DFT results

Formula	Symmetry	System	experiment	Functional	Volume [Å³ per atom]
ordered Sn$_{0.5}$Ge$_{0.5}$Se	P2$_{1}$/m	-	-	DFT-r2SCAN	27
Na2HgF4	Cmmm	-	-	DFT-HSE06	16
CuH$_{4}$MgO$_{4}$	Pm	-	-	r2SCAN+D3	8
CoMnS$_{2}$	Pna2$_{1}$	-	-	r2SCAN+rVV10	19
AsFeNiO$_{5}$	Imma	-	-	DFT-r2SCAN	12
KNO3	P-421m	-	KNO3 (R3m): volume = 15.04 Å³/atom (123 K, diffraction)	DFT-PBE	15
As$_{3}$Rh$_{3}$Ti$_{2}$V	Imm2	-	-	DFT-r2SCAN	17
KCaF3	Pnma	-	-	DFT-PBE	17
OTi$_{3}$	P-31m	-	OTi3 (P-31c): volume = 13.72 Å³/atom (diffraction)	DFT-r2SCAN	14
MgNiS$_{4}$	P2$_{1}$/c	-	-	DFT-r2SCAN	17
Al$_{3}$RhSc$_{2}$	P6$_{3}$/mmc	-	-	DFT-r2SCAN	17
Cl$_{4}$Co$_{3}$O	I2$_{1}$2$_{1}$2$_{1}$	-	-	r2SCAN+U	24
MgRb$_{2}$S$_{4}$Si	I-4	-	-	r2SCAN+rVV10	27
LaO$_{6}$OsTi	P4$_{2}$/m	-	-	DFT-r2SCAN	13
BaFeO$_{4}$Y	Pnma	-	volume = 13.70 Å³/atom (295 K, diffraction)	r2SCAN+U	14
ClLuS	P2$_{1}$/c	-	-	DFT-r2SCAN	23
Be$_{2}$N$_{2}$Zn	P6$_{3}$mc	-	-	DFT-r2SCAN	8
CrCsI$_{4}$K	P-4n2	-	-	DFT-r2SCAN	49
B$_{2}$N$_{9}$U$_{9}$	Cmmm	-	-	DFT-r2SCAN	14
AuLaSn	F-43m	spin-unpolarized	-	DFT-PBE	29
BaHf$_{6}$S$_{8}$	P-6	-	-	DFT-r2SCAN	20
Ag$_{2}$HfS$_{3}$	C2/c	-	Ag2HfS3 (Cmce): volume = 20.21 Å³/atom (diffraction)	DFT-r2SCAN	20
LN-type O$_{3}$SnZn	-	-	-	r2SCAN+rVV10	11
BiBr$_{5}$Ca$_{4}$	C2/m	-	-	r2SCAN+rVV10	33